gamma-Si3N4 [Fd-3m] by r2SCAN meta-GGA -> calculated largest gap near EF 3.889 eV, calculated energy gap between occupied and unoccupied states 3.889 eV; vs measured: band gap = 4.8 eV (cubic spinel, powder, soft X-ray absorption and emission spectroscopy)